Computed values

When WO$_3$ (P$\bar{4}$2$_1$m) is calculated with DFT (PBEsol) (remark: doubtful: it includes the strain energy of another functional's geometry), the energy relative to the P4/ncc structure is -2.81 meV/atom.
When Al$_3$P$_2$As (P$\bar{3}$m1) (+2% (0001) biaxial strain) is calculated with DFT (PBEsol), the volume is 17 Å³ per atom.
When rhombohedral AlBiO3 (R3c) is calculated with r2SCANh, the calculated band gap is 4.0 eV.
When HfTa$_2$Nb$_2$C$_5$ (Imm2) (+2% (001) biaxial strain) is calculated with DFT (PBE), the density of states within about 0.2 eV of the Fermi level is 0.310 states/eV per atom, the energy relative to the unstrained cell is 16.93 meV/atom and the mean in-plane stress, positive in tension is 11.82 GPa.
We ran MACE-MPA-0 (machine-learned potential) on HfRu$_2$IrO$_8$ (Pmmm) and found that its bulk modulus is 220 GPa.
We ran DFT (PBEsol) on CuZn$_4$As$_3$ (P$\bar{6}$m2) and found that its lattice constant a is 4.407 Å, its lattice constant c is 8.316 Å, its density is 6.529 g/cm³ and its mean distance to the nearest neighbour is 2.583 Å.
When Sc$_2$InN$_3$ (C2/m) (C2/m atomic arrangement with 50% mixed pairs) is calculated with MACE-MPA-0 (machine-learned potential), the energy relative to the C2/m order with 44% unlike pairs is 2.936 meV/atom.
We ran r2SCAN meta-GGA on In2PSb (R3m) (at 8 GPa) (remark: doubtful) and found that its density of states within about 0.2 eV of the Fermi level is 0.011 states/eV per atom.
When Mg$_6$CdZnO$_8$ (P2/m) (+1% (010) biaxial strain) is calculated with r2SCAN meta-GGA, the lattice constant a is 5.292 Å, the lattice constant b is 3.002 Å, the lattice constant c is 10.19 Å, the density is 4.701 g/cm³, the mean distance to the nearest neighbour is 2.115 Å and the shortest distance from Cd to its first shell of neighbours is 2.285 Å.
When Na$_2$La$_2$SbCl$_5$ (I4/mmm) (at p = 2 GPa) is calculated with PBE+D3(BJ), the lattice constant a is 5.953 Å, the lattice constant c is 17.20 Å, the density is 3.394 g/cm³, the mean distance to the nearest neighbour is 2.832 Å, the shortest distance from Na to its first shell of neighbours is 3.028 Å and the longest distance from Na to its first shell of neighbours is 3.273 Å.
We ran DFT (PBE) on a sheet of ScGe2SbS5 (+2% uniaxial strain along a shortest lattice vector) and found that its energy relative to the unstrained cell is 1.620 meV/atom and its uniaxial stress, positive in tension is 2.462 N/m.
We ran DFT (PBE) on Ga2AlP2As (P3m1) (+2% uniaxial strain along [1-100], other dimensions held) and found that its calculated band gap is 1.0 eV.
When ordered MgTe$_{0.5}$S$_{0.5}$ (P4/mmm) is calculated with GW (G0W0@LDA), the calculated band gap is 2.0 eV.
We ran DFT (PBEsol) on ZrMoN$_2$ (P$\bar{3}$m1) (+0.5% (11$\bar{2}$0) biaxial strain) and found that its density of states within about 0.2 eV of the Fermi level is 0.321 states/eV per atom.
When Li5PS4Cl2 (Amm2) (+1% biaxial strain in the (001) plane) is calculated with HSE06@PBE, the calculated band gap is 3.9 eV.
When BaLiTeF (P4/nmm) is calculated with DFT (PBEsol), the lowest optical phonon at the zone centre (negative if imaginary) is 70.63 cm⁻¹, the mean electronic relative permittivity is 4.851, the long-wavelength refractive index (mean over directions) is 2.203 and the birefringence (extraordinary less ordinary index) is -0.164.
When a 2D sheet of ordered W$_{0.5}$Mo$_{0.5}$O$_3$ (under an in-plane biaxial strain of -1%) is calculated with DFT (PBE) (remark: doubtful: the gap is so narrow that the bands may be crossed or inverted), the calculated band gap is 0.0 eV.
When BaSrHfPbO$_6$ (Pmm2) is calculated with r2SCAN meta-GGA (remark: doubtful), the hole mass (harmonic mean over directions) is 1.247 m_e.
When ordered MoSe$_{1.5}$Te$_{0.5}$ (P$\bar{3}$m1) is calculated with DFT-LDA, the calculated band gap is 0.4 eV. Experimentally, MoSe1.5Te0.5 (alloy, P63/mmc) has an optical gap of 1.42 eV (1 layer, photoluminescence peak).
We ran GFN1-xTB (tight binding) on ordered Si$_{0.5}$Ge$_{0.25}$Sn$_{0.25}$ (P$\bar{4}$m2) (-3% strain applied along the [001] axis) and found that its volume is 25 Å³ per atom.
We ran DFT (PBEsol) on Hf$_3$ZrTi$_2$N$_6$ (P$\bar{1}$) (remark: doubtful: it relaxed to a cell whose proportions differ from the given one's by over 8%) and found that its calculated band gap is 0.0 eV.
When HfZr$_2$MoN$_4$ (Pmm2) is calculated with SevenNet-l3i5 (machine-learned potential), the energy of formation is -1.3 eV per atom.
We ran PET-OMat-S (machine-learned potential) on Ta$_2$NbCo$_9$ (P$\bar{3}$m1) (-1.5% strain applied along the [11$\bar{2}$0] axis) and found that its volume is 12 Å³ per atom.
When SnCdSSe (Pmm2) is calculated with HSE06 hybrid DFT, the calculated smallest direct gap is 1.567 eV.
We ran HSE03 on In$_2$S$_2$Se (P$\bar{3}$m1) (with the lattice vectors of Sc$_2$S$_2$Se) and found that its calculated band gap is 0.0 eV.
We ran PET-OMat-S (machine-learned potential) on MnGe$_2$ (Fmmm) (remark: not the ground state) and found that its energy of formation is -0.1 eV per atom.
When a 2D sheet of InTe is calculated with DFT (PBE), the lowest optical phonon at the zone centre (negative if imaginary) is 31.10 cm⁻¹.
We ran DFT (PBE) on ZrTiPt$_2$Si$_4$ (Pm) (-0.75% (010) biaxial strain) and found that its volume is 15 Å³ per atom.
When Sr2HfNbO6 (I4/m, #87) ((100) plane strained biaxially by -0.75%) is calculated with r2SCAN meta-GGA, the density of states within about 0.2 eV of the Fermi level is 0.251 states/eV per atom, the energy relative to the unstrained cell is 1.700 meV/atom and the mean in-plane stress, positive in tension is -2.583 GPa.
We ran AM05 on PdCu5Sn2 (Pm) (-0.5% uniaxial strain along [100]) and found that its density of states within about 0.2 eV of the Fermi level is 0.311 states/eV per atom.
When CdZnSSe (P3m1) (uniaxial [0001] strain of -2.4%, laterally clamped) is calculated with DFT (PBEsol) (remark: without LO-TO splitting), the top optical phonon is 292 cm⁻¹.
We ran DFT (PBE) on InAl$_2$P$_3$ (P3m1) (at p = 8 GPa) and found that its lowest optical phonon at the zone centre (negative if imaginary) is 52.64 cm⁻¹ and its mean electronic relative permittivity is 8.658.